{"compound": "Bi2 S4 Sr1", "space_group": "Cmcm", "method": "LAK", "computed largest energy gap near the Fermi level [eV]": 1.649, "computed energy gap between occupied and unoccupied states [eV]": 1.649}
{"compound": "gahnite (zinc aluminate)", "system": "Rh_Zn defect, 1 in 8", "method": "LDA", "computed largest energy gap near the Fermi level [eV]": 1.128, "computed energy gap between occupied and unoccupied states [eV]": 1.128}
{"compound": "CaTiO3", "space_group": "Imma", "system": "S substituting for O (4-fold site), 1 in 24", "method": "WC", "computed largest energy gap near the Fermi level [eV]": 1.717, "computed energy gap between occupied and unoccupied states [eV]": 1.717, "measured": "undoped CaTiO3 (Pnma): band gap 3.4 eV (ceramic, approximate)"}
{"compound": "CdIn2GeO6", "space_group": "R3", "method": "HSE06", "computed largest energy gap near the Fermi level [eV]": 2.657, "computed energy gap between occupied and unoccupied states [eV]": 2.657}
{"compound": "Li16 Na15 Pb1 S16", "space_group": "I4mm", "method": "PBEsol0", "computed largest energy gap near the Fermi level [eV]": 2.178, "computed energy gap between occupied and unoccupied states [eV]": 1.765, "largest local magnetic moment (spin contribution) [μ_B]": 0.313}
{"compound": "plumboselite (Pb3SeO5)", "system": "Sb_Se defect, 1 in 4", "method": "DD-r2SCANH", "computed largest energy gap near the Fermi level [eV]": 2.406, "computed energy gap between occupied and unoccupied states [eV]": 1.532, "total magnetic moment per cell [μ_B]": 1, "largest local magnetic moment (spin contribution) [μ_B]": 0.226}
{"compound": "F5 O2 Pb2 V1", "space_group": "P-1", "system": "Sr_Pb defect (site 1 of 2), 1 in 8", "method": "HISS", "computed largest energy gap near the Fermi level [eV]": 4.815, "computed energy gap between occupied and unoccupied states [eV]": 4.815}
{"compound": "Pb2 S1 Se1", "space_group": "P4/nmm", "system": "neutral Se_Pb defect (next to 5 S and 1 Se), 32-atom cell", "method": "LAK", "computed largest energy gap near the Fermi level [eV]": 0.648, "computed energy gap between occupied and unoccupied states [eV]": 0.000, "measured": "undoped PbS0.5Se0.5 (alloy, Fm-3m): band gap 0.33 eV (300 K)"}
{"compound": "Mg1 S2 Se2 Zn3", "space_group": "R3m", "method": "PBEsol+D3", "computed largest energy gap near the Fermi level [eV]": 1.394, "computed energy gap between occupied and unoccupied states [eV]": 1.394}
{"compound": "dimagnesium silicate", "space_group": "P-3m1", "system": "Ni_Mg defect (site 2 of 2), 1 in 12", "method": "HSE06", "computed largest energy gap near the Fermi level [eV]": 5.694, "computed energy gap between occupied and unoccupied states [eV]": 5.694, "total magnetic moment per cell [μ_B]": 2, "largest local magnetic moment (spin contribution) [μ_B]": 1.730, "measured": "undoped Mg2SiO4 (forsterite, Pnma): band gap 8.8 eV"}
{"compound": "copper cadmium germanium selenide", "space_group": "Pc", "method": "LDA", "computed largest energy gap near the Fermi level [eV]": 0.322, "computed energy gap between occupied and unoccupied states [eV]": 0.055, "measured": "Cu2CdGeSe4 (α, stannite type, I-42m): band gap 1.29 eV"}
{"compound": "Ge2 Na2 Se6 Zn1", "space_group": "Fmmm", "system": "P_Se defect (2-fold site), 1 in 24", "method": "DD-r2SCANH", "computed largest energy gap near the Fermi level [eV]": 1.777, "computed energy gap between occupied and unoccupied states [eV]": 1.777, "total magnetic moment per cell [μ_B]": 1, "largest local magnetic moment (spin contribution) [μ_B]": 0.369, "measured": "undoped Ge2 Na2 Se6 Zn1 (tetragonal): band gap 2.36 eV"}
{"compound": "soluble anhydrite (anhydrous calcium sulfate)", "space_group": "P6422", "system": "vanadium-for-S substitution, 1 in 6", "method": "HSE06", "computed largest energy gap near the Fermi level [eV]": 4.524, "computed energy gap between occupied and unoccupied states [eV]": 0.848, "total magnetic moment per cell [μ_B]": 1, "largest local magnetic moment (spin contribution) [μ_B]": 0.261}
{"compound": "Ga3 In1 Se4", "system": "neutral V_Ga defect (site 1 of 3) in a sheet, 32-atom cell", "method": "LDA", "computed largest energy gap near the Fermi level [eV]": 1.172, "computed energy gap between occupied and unoccupied states [eV]": 0.000}
{"compound": "rutile SnO2", "space_group": "P42/mnm", "system": "Si substituting for O, 1 in 16", "method": "SCAN+rVV10", "computed largest energy gap near the Fermi level [eV]": 1.302, "computed energy gap between occupied and unoccupied states [eV]": 0.227, "measured": "undoped SnO2 (P42/mnm): band gap 3.6 eV (0 K)"}
{"compound": "Cd2HfSnO6", "space_group": "R3", "method": "r²SCAN", "computed largest energy gap near the Fermi level [eV]": 2.596, "computed energy gap between occupied and unoccupied states [eV]": 2.596}
{"compound": "Cd2Sn4Zn2O7N", "space_group": "P1", "system": "far pair", "method": "r2SCAN+rVV10", "computed largest energy gap near the Fermi level [eV]": 0.226, "computed energy gap between occupied and unoccupied states [eV]": 0.226}
{"compound": "Bi1 Mg2 O6 P1", "space_group": "Cmcm", "system": "Ge_Bi defect, 1 in 4", "method": "HSE06", "computed largest energy gap near the Fermi level [eV]": 2.403, "computed energy gap between occupied and unoccupied states [eV]": 2.403, "total magnetic moment per cell [μ_B]": 1, "largest local magnetic moment (spin contribution) [μ_B]": 0.198}
{"compound": "W3MoSe7Te", "space_group": "Pm", "system": "neutral Te-on-Se antisite (site 4 of 7), 24-atom cell", "method": "GFN1-xTB (tight binding)", "remark": "doubtful: it relaxed to a cell whose proportions differ from the given one's by over 8%", "computed largest energy gap near the Fermi level [eV]": 0.823, "computed energy gap between occupied and unoccupied states [eV]": 0.823}
{"compound": "La2 O6 Pd1 Zn1", "space_group": "R-3", "system": "neutral Pd_La defect, 30-atom cell", "method": "sX-LDA", "computed largest energy gap near the Fermi level [eV]": 2.224, "computed energy gap between occupied and unoccupied states [eV]": 2.224, "total magnetic moment per cell [μ_B]": 1, "largest local magnetic moment (spin contribution) [μ_B]": 0.524}
{"compound": "Ge1 N4 Si1 Zn2", "space_group": "I-4", "method": "DD-RSH-CAM", "computed largest energy gap near the Fermi level [eV]": 4.584, "computed energy gap between occupied and unoccupied states [eV]": 4.584}
{"compound": "Na2LiScCl6", "space_group": "R3", "system": "neutral Na vacancy (site 2 of 2), 40-atom cell", "method": "r²SCAN", "computed largest energy gap near the Fermi level [eV]": 4.441, "computed energy gap between occupied and unoccupied states [eV]": 0.000}
{"compound": "gallium monosulfide", "space_group": "R-3m", "system": "Cu_Ga defect, 1 in 14", "method": "HSE06+D3(BJ)", "computed largest energy gap near the Fermi level [eV]": 1.255, "computed energy gap between occupied and unoccupied states [eV]": 0.950, "measured": "GaS (3-layer polytype, R-3m): band gap 2.55 eV (film, room-temperature photoluminescence)"}
{"compound": "CuBS2", "space_group": "I-42d", "system": "Se substituting for B, 1 in 10", "method": "HSE06", "computed largest energy gap near the Fermi level [eV]": 0.912, "computed energy gap between occupied and unoccupied states [eV]": 0.681, "total magnetic moment per cell [μ_B]": 1, "largest local magnetic moment (spin contribution) [μ_B]": 0.228, "measured": "CuBS2 (I-42d): optical gap 3.61 eV (at an unstated temperature, by diffuse reflectance, on a powder)"}